First-principles data

trigonal As2 Mg1 Zn2 (space group P3̄m1, No. 164)
functional: HSE06+D3
volume: 18.2 Å³ per atom

tetragonal Li1 Mg6 Ni1 O8 (space group I4/mmm, No. 139)
functional: r²SCAN+U
volume: 9.1 Å³ per atom

BiTeBr (space group P3m1)
functional: HSE06+D3
volume: 32.9 Å³ per atom

beta-trilithium arsenate
functional: r²SCAN+rVV10
volume: 10.2 Å³ per atom

monoclinic Ni1 O32 Sc15 Zn8 (space group C2/m, No. 12)
functional: HSE06
volume: 11.8 Å³ per atom

cubic As7 In8 P1 (space group F4̄3m, No. 216)
functional: r²SCANh
volume: 27.9 Å³ per atom

rhombohedral Cu1 Pr4 S3 (space group R3̄m, No. 166)
functional: r2SCAN
volume: 25.1 Å³ per atom

antifluorite distrontium silicide
functional: HSE06
volume: 37.0 Å³ per atom
measured: Sr2Si (Pnma): volume 33.35 Å³/atom (diffraction)